Calculated properties

## triclinic C<sub>16</sub>H<sub>16</sub>N<sub>2</sub>Te<sub>4</sub> in P-1
r2SCAN+D3(BJ) results
V/N: 12 Å³/atom

## Ni2B in I4/mcm
PET-OMAD-S (machine-learned potential) results
V/N: 8 Å³/atom
expt.: volume 8.82 Å³/atom (diffraction)

## Ga5H9 in I4mm, at 2 GPa
HSE06+D3 results
V/N: 14 Å³/atom

## TaWMo2Se8 in P-6m2, -1.5% biaxial strain in the (0001) plane
GFN1-xTB (tight binding) results
remark: doubtful: it relaxed to a cell whose proportions differ from the given one's by over 8%
V/N: 19 Å³/atom

## trigonal AlNi<sub>4</sub>Ti<sub>2</sub>Zn in P-3m1, -3.6% axial strain in the [1-100] direction
PET-OMat-S (machine-learned potential) results
V/N: 13 Å³/atom

## rhombohedral Hf<sub>2</sub>OsV<sub>3</sub> in R-3m
SCAN results
V/N: 16 Å³/atom

## Nb6FeBi2 in P-62m
HSE06 results
V/N: 19 Å³/atom

## ScOF in R-3m
HISS results
V/N: 11 Å³/atom
expt.: ScOF (P21/c): volume 11.46 Å³/atom (diffraction)

## cubic Mn<sub>2</sub>Np in Fd-3m
PET-OMat-S (machine-learned potential) results
V/N: 14 Å³/atom

## Ru2NiSi2 in I4mm
PBEsol results
V/N: 12 Å³/atom

## orthorhombic CeGa<sub>2</sub>Pt in Cmcm
PET-OMat-S (machine-learned potential) results
V/N: 19 Å³/atom

## triclinic SeTe in P1
r²SCAN results
remark: doubtful: it relaxed to a cell whose proportions differ from the given one's by over 8%
V/N: 32 Å³/atom

## rhombohedral C<sub>3</sub>I<sub>3</sub>N<sub>3</sub> in R-3c
r2SCAN+rVV10 results
V/N: 21 Å³/atom

## trigonal ordered Zn<sub>0.5</sub>Hg<sub>0.5</sub>S<sub>0.25</sub>Te<sub>0.75</sub> in P3m1
PBEsol results
V/N: 29 Å³/atom

## trigonal Fe<sub>2</sub>O<sub>6</sub>Sr in P-31m
PBEsol results
remark: not the ground state
V/N: 12 Å³/atom

## hexagonal In<sub>3</sub>Pd<sub>2</sub>Y<sub>3</sub> in P-62m, -0.8% equibiaxial strain in (0001)
r²SCAN results
V/N: 23 Å³/atom

## tetragonal Al<sub>3</sub>Ni<sub>2</sub>Ru<sub>4</sub>SiTi<sub>2</sub> in I4mm
PET-OMat-S (machine-learned potential) results
V/N: 13 Å³/atom

## CO2 in Pa-3, at 3 GPa
HSE06+D3 results
V/N: 12 Å³/atom
expt.: CO2 (Pa-3) at ambient pressure: volume 14.82 Å³/atom (150 K, diffraction)

## orthorhombic AlAuZr in Pnma
PBEsol results
V/N: 18 Å³/atom

## hexagonal BaSiZn in P6<sub>3</sub>/mmc
LDA results
V/N: 25 Å³/atom
expt.: volume 26.90 Å³/atom (diffraction)

## tetragonal CoGa<sub>5</sub>Lu in P4/mmm, +1.6% axial strain in the [110] direction
r²SCAN results
V/N: 17 Å³/atom

## cubic CuIrSc<sub>2</sub> in Fm-3m
PBEsol results
V/N: 16 Å³/atom

## orthorhombic Mo<sub>2</sub>Ta<sub>3</sub>W<sub>3</sub> in Immm, -2.4% axial strain in the [001] direction
PET-OMat-S (machine-learned potential) results
V/N: 17 Å³/atom

## SrNiH6 in R-3m
r²SCAN results
V/N: 9 Å³/atom

## In4AlAsSb4 in R3m
PBEsol results
V/N: 32 Å³/atom

## orthorhombic Co<sub>3</sub>Mo<sub>3</sub>Pt<sub>2</sub> in Pmm2
r²SCAN results
V/N: 14 Å³/atom

## orthorhombic copper(I) dicyanamide (CuC<sub>2</sub>N<sub>3</sub>) in Cmcm
r2SCAN+D3(BJ) results
V/N: 13 Å³/atom

## CS2 in P42/mnm, at 4.5 GPa
LDA results
V/N: 18 Å³/atom

## β-GaNi
LDA results
V/N: 12 Å³/atom
expt.: volume 12.02 Å³/atom (diffraction)

## orthorhombic Au<sub>4</sub>Fr<sub>3</sub>Rb in Pmmm
PBEsol results
V/N: 36 Å³/atom

## Al7P5As2 in I-4m2
MACE-MPA-0+D3(BJ) (machine-learned potential) results
V/N: 21 Å³/atom

## S in I4/mmm
LDA results
V/N: 20 Å³/atom
expt.: S (Fddd): volume 26.15 Å³/atom (293 K, diffraction)